Simulation summary

- monoclinic yttrium oxyorthogermanate (101̄) in C2/c: r²SCAN E_vac − E_VBM 7.2 eV
- trigonal BSCl in P321: optB86b-vdW density ρ 2.52 g/cm3, formation energy with respect to competing phases 34 meV per atom
- orthorhombic YGeSb₂ (010) in Cmcm: r²SCAN surface energy γ 0.1 J/m^2
- Hg2Cd3Se3S2 in C222: r²SCAN electronic part of the relative permittivity at the r²SCAN level 7.99
- trigonal KAgSc₂O₄ in P3̄m1: r2SCAN+rVV10 E_f -2.8 eV per atom
- Sc2Ga5Te2 in I4/mmm: r²SCAN cell volume per atom 21 Å³/atom
- tetragonal Co₄Pt₅ in I4/mmm: r²SCAN E_f -0.1 eV per atom
- rhombohedral SrAg₄Sb₂ in R3̄m: GGA-PBEsol density ρ 8.06 g/cm3, DOS at EF 0.17 per eV per atom
- orthorhombic Hf₃NiPt₂AlSnSb in Imm2: HSE calculated band gap Eg 0.8 eV
- CaPdPb2 in Cmcm, (010) surface, slab: large: r²SCAN H adsorption energy (r2SCAN) 0.07 eV, r²SCAN adsorption energy of CO -0.66 eV, atomic hydrogen adsorption energy minus CO adsorption energy from the r²SCAN meta-GGA 0.73 eV
- Cs3Mo12O36(AsO4) in I23: r2SCAN+U density ρ 4.26 g/cm3, formation energy with respect to competing phases -16 meV per atom
- rhombohedral NiAl₂TiO₆ in R3: r2SCAN+U energy advantage of parallel spin alignment over the best alternative arrangement -1 meV per magnetic atom
- LiNiSn in P21/m, (10-2) surface: RPBE DFT (RPBE) adsorption energy for H* -0.69 eV
- tetragonal Ta₄MoFe (110) in P4/mmm: r²SCAN (remark: on (110), C next to Ta, H to Mo and Ta) r2SCAN CH₄* dissociation barrier 0.54 eV, r²SCAN barrier height Eb for dissociative chemisorption of gaseous CH₄ 0.43 eV, DFT-r2SCAN energy of side-by-side CH₄ dissociation products -1.08 eV, transition-state (TS) energy for CH₄ splitting at the r2SCAN level 0.43 eV
- monoclinic Ta₄RhPt₇ (001) in C2: r²SCAN surface energy γ 1.9 J/m^2
- trigonal Ca₄(SH)(OH)₇ in P3m1: r2SCAN+rVV10 magnetic moment per atom 0.0 μB per atom
- triclinic Mg₁₆Ge₁₆AsN₃₁ in P1: r²SCAN shear elastic modulus 87 GPa, elastic modulus 221 GPa
- In2GaAlAs4 in I-4: an optimally tuned hybrid with spin-orbit coupling calculated band gap Eg 1.1 eV
- orthorhombic Mg₂₃SnTe₁₈S₆ in Amm2: HSEsol calculated band gap Eg 1.2 eV
- BaCd26OS26 in Fm-3m: r2SCANh calculated band gap Eg 1.6 eV
- orthorhombic Ba₂AgC₁₂Bi₂ in Pmma: r2SCAN+rVV10 E_f -0.2 eV per atom
- K4Ge3Si16B4 in P-43n: r²SCAN density ρ 2.93 g/cm3, formation energy with respect to competing phases 19 meV per atom, atomisation energy per atom 4.31 eV per atom
- orthorhombic ZnSn₂O₅ in Cmcm: HSE calculated band gap Eg 2.8 eV
- Ti2MoSi in F-43m, (311) surface: r²SCAN surface energy γ 2.0 J/m^2
- orthorhombic Sr₂Sn in Pnma: r2SCAN+rVV10 magnetic moment per atom 0.0 μB per atom
- HfZrO4 in Pban: HSE calculated band gap Eg 6.0 eV
- orthorhombic MgGa₂SiP₄ (210) in Pmn2₁: the study of adsorption in HSE06 (starting from r2SCAN's structures) hydrogen adsorption energy calculated with the HSE06 hybrid functional 0.01 eV
- rhombohedral sodium hexafluoroscandate in R3̄: r2SCAN+rVV10 calculated band gap Eg 7.6 eV
- Hf2VCrC3 in Cm: r²SCAN maximum atomic magnetic moment μ_max 1.44 μ_B, magnetisation μ0M 0.00 T, absolute spin polarisation at the Fermi level 0.00 %, energy advantage of parallel spin alignment over the best alternative arrangement -8 meV per magnetic atom
- tetragonal bismuth vanadium tetraoxide in I4₁/acd: Slack's formula on r2SCAN's elastic constants κ_lat at 300 K from Slack's equation 0.6 W m-1 K-1 [lab value: BiVO4 (C2/c): thermal conductivity = 1.74 W/(m K) (polycrystal, 96% dense, 295 K, laser flash diffusivity with DSC heat capacity)]
- cubic Nb₄RuRh₃Ge₄ in P4̄3m: r²SCAN average vacancy-set energy 2.27 eV
- trigonal ordered Cs₄.₅K₁.₅MnW₂O₁₂ in P3̄m1: r2SCAN+U calculated band gap Eg 0.5 eV